{"compound": "tetragonal Ba₂Ge₃AsF₂", "space_group": "No. 99", "method": "GGA-PBEsol", "mean atomic volume [Å³ per atom]": 21.8}
{"compound": "tetragonal Tl₂PdI₄", "space_group": "No. 123", "method": "r2SCAN+rVV10", "mean atomic volume [Å³ per atom]": 39.5}
{"compound": "CaZnAsH", "space_group": "P4/nmm", "method": "r²SCAN", "mean atomic volume [Å³ per atom]": 16.8}
{"compound": "rhombohedral CoSc₇Cl₁₂", "space_group": "No. 148", "method": "r²SCAN", "mean atomic volume [Å³ per atom]": 23.4}
{"compound": "BeZr3N4", "space_group": "R3m", "method": "r²SCAN", "mean atomic volume [Å³ per atom]": 11.4}
{"compound": "cubic PdH", "space_group": "No. 225", "method": "r2SCAN+rVV10", "mean atomic volume [Å³ per atom]": 8.5, "experiment": "volume 8.12 Å³/atom (diffraction)"}
{"compound": "monoclinic PbV₂O₆", "space_group": "No. 12", "method": "r2SCAN+rVV10", "mean atomic volume [Å³ per atom]": 14.5}
{"compound": "trigonal InGeP", "space_group": "No. 156", "method": "r²SCAN", "mean atomic volume [Å³ per atom]": 24.9}